DFT results

NaHfFeH6 (#216), no spin by DFT (PBE) => formation energy per atom -0.24 eV per atom
RbFeBr3 (Ibam) by r2SCAN meta-GGA => calculated Eg^dir 0.90 eV
Mn6PtAu2 (#69) by r2SCAN meta-GGA => maximum magnetic moment on an individual atom 3.96 Bohr magnetons, saturation magnetisation μ_0M_s 0.00 T, unsigned degree of spin polarisation at EF 0.0 %, energy gain of the FM state over the most stable alternative spin configuration -369 meV per magnetic atom
TaRhB (#62) by DFT (PBE) => calculated band-gap energy 0.00 eV
Sr2VO(PO4)2 (#9) by r2SCAN+U (remark: the magnetic order is undecided) => maximum magnetic moment on an individual atom 0.75 Bohr magnetons, saturation magnetisation μ_0M_s 0.07 T, energy gain of the FM state over the most stable alternative spin configuration 0.0 meV per magnetic atom
LiFeSe2 (I-42d) by r2SCAN linear response => spin-wave bandwidth (linear response) 158 meV, Weiss temperature from linear-response exchange parameters -1177 K, linear-response magnon speed 64.8 km s⁻¹
Eu2TiO5 (P21/m), U: 5, valence: 3 by r2SCAN+U, with Eu³⁺ and U = 5 eV => top of the occupied 4f states (r2SCAN+U) -3.2 eV, lowest empty 4f level in r2SCAN+U 2.6 eV
BaGaH4 (#12) by HSE06 hybrid DFT => calculated Eg^dir 3.52 eV, mass density 3.82 g/cm^3, ΔE vs. competing phases 14 meV per atom
LiMo4S8 (#160) by r2SCAN meta-GGA => net spin moment 0.00 μ_B/atom
Sc8Rh7 (#221) by r2SCAN meta-GGA => net spin moment 0.00 μ_B/atom
SbOF (#39) by DFT (PBE) => calculated band-gap energy 3.29 eV
Er3Pd4Sn4 (#71) by DFT (PBE) (remark: 4f moments left out) => net spin moment 0.00 μ_B/atom
CoBe4Ga (#216) by r2SCAN meta-GGA => mass density 5.20 g/cm^3, ΔE vs. competing phases -38 meV per atom, cohesive energy (E_coh) 3.98 eV per atom
Eu2SF2 (#164) by r2SCAN+rVV10 => mass density 6.33 g/cm^3, ΔE vs. competing phases 20 meV per atom, cohesive energy (E_coh) 5.39 eV per atom
ScZrMnNi3 (#160) by r2SCAN meta-GGA => formation energy per atom -0.40 eV per atom
Cs3K2Co2F12 (#6) by r2SCAN+U => formation energy per atom -2.62 eV per atom
C15 YIr2 (#227) by DFT (PBE) => formation energy per atom -0.80 eV per atom [experiment: formation enthalpy = -178.2 kJ/mol (powder, direct synthesis calorimetry at 1473 K)]
K2OsI6 (#14) by DFT (PBE) => mass density 4.64 g/cm^3, ΔE vs. competing phases 95 meV per atom, cohesive energy (E_coh) 2.59 eV per atom, electronic density of states at the Fermi level N(EF) 0.77 per eV per atom
RbNaSi2H6 (#8) by HSE06 hybrid DFT => calculated band-gap energy 3.32 eV
CsZnBrCl3 (#1) by r2SCAN meta-GGA => formation energy per atom -1.46 eV per atom
HfCoAs2 (#164) by r2SCAN meta-GGA => net spin moment 0.28 μ_B/atom
Li2V8O5N5 (#187) by r2SCAN meta-GGA => mass density 5.68 g/cm^3, ΔE vs. competing phases 33 meV per atom, cohesive energy (E_coh) 5.84 eV per atom, electronic density of states at the Fermi level N(EF) 0.14 per eV per atom
NaMgCl3 (R-3) by r2SCAN+rVV10 => formation energy per atom -2.19 eV per atom
LiZn2InSe4 (#121) by r2SCAN meta-GGA => net spin moment 0.00 μ_B/atom
Ni7O8 (#225) by r2SCAN+U => energy gain of the most stable altermagnetic configuration over the lowest non-altermagnetic one -77.8 meV per magnetic atom, average altermagnetic spin splitting 0.000 eV, maximum altermagnetic splitting ΔE_max 0.00 eV, maximum spin polarization of the current over all directions 0.0 %
CsFeO2 (Pnma) by r2SCAN meta-GGA => net spin moment 0.00 μ_B/atom
TlAgTe2 (#122) by HSE06 hybrid DFT => calculated Eg^dir 0.07 eV
TiAsTe (Immm) by DFT (PBE) => bulk modulus B0 81 GPa
LiClO4 (#63) by r2SCAN meta-GGA => electronic part of the relative permittivity (εel) 2.35, lowest Γ-point optical vibrational wavenumber 97 1/cm, maximum phonon frequency ω_max at Γ (with NAC) 1234 1/cm
Zn2NCl (Pna21) by r2SCAN meta-GGA => net spin moment 0.00 μ_B/atom
WO3 (#173) by r2SCAN+D4 => mean atomic volume 11.9 Å³/atom [experiment: WO3 (P21/c): volume = 13.24 Å³/atom (diffraction)]
NiAs-type TiSb (#194) by DFT (PBE) (remark: metallic, and in good metals electrons carry most of the heat) => κe at 300 K (Wiedemann–Franz, r2SCAN) 20.00 W m-1 K-1, average sound velocity vm 2.85 km s⁻¹, max. P-wave velocity VP over all directions 5.55 km s⁻¹, minimum acoustic velocity v_min over all propagation directions 2.01 km s⁻¹, acoustic impedance Z (polycrystal) 30.9 MRayl, amorphous limit of the lattice thermal conductivity at 300 K from the Cahill model 0.67 W m-1 K-1